Calculated properties

Q: What does HISS give for Al4AsS3 [#139]?
A: The mean atomic volume is 17.1 Å^3/atom.

Task: estimate the HSE06 hybrid DFT result for chalcopyrite copper gallium selenide [#122] (+0.5% (100) biaxial strain).
Answer: mean atomic volume 22.3 Å^3/atom
In experiments on unstrained CuGaSe2 (I-42d), the volume is 21.76 Å³/atom (293 K, diffraction).

Q: What does B3LYP give for ZnV2O6 [C2] (remark: doubtful: a label or description may not fit the structure that was computed)?
A: The computed Eg^dir is 4.471 eV.
Experiment gives ZnV2O6 (C2/m) a smallest direct gap of 2.6 eV (powder, diffuse reflectance).

Task: estimate the r²SCAN+SOC result for intermetallic ZrVRu2 [#123].
Answer: mean density of states in a window of roughly ±0.2 eV centred on EF 1.161 states/eV per atom and average Fermi velocity 2.363 10⁵ m/s

Task: estimate the DFT (PBEsol) result for intermetallic TiTaMnNi [#216] (using the TiTaMnIr cell parameters).
Answer: lowest zone-center optical phonon frequency (negative if imaginary) 147.7 cm-1

Task: estimate the HSE06 hybrid DFT result for ScSbTe [#129].
Answer: mean atomic volume 26.9 Å^3/atom

Q: What does DFT (PBEsol) give for SnGe9 [Cm]?
A: The polycrystalline transverse sound velocity is 2.830 km s⁻¹ and the θD from the mean sound velocity is 323.6 K.

Q: What does HSE06 hybrid DFT give for CaAg2La [Fm-3m]?
A: The mean density of states in a window of roughly ±0.2 eV centred on EF is 0.749 states/eV per atom and the average Fermi velocity is 4.973 10⁵ m/s.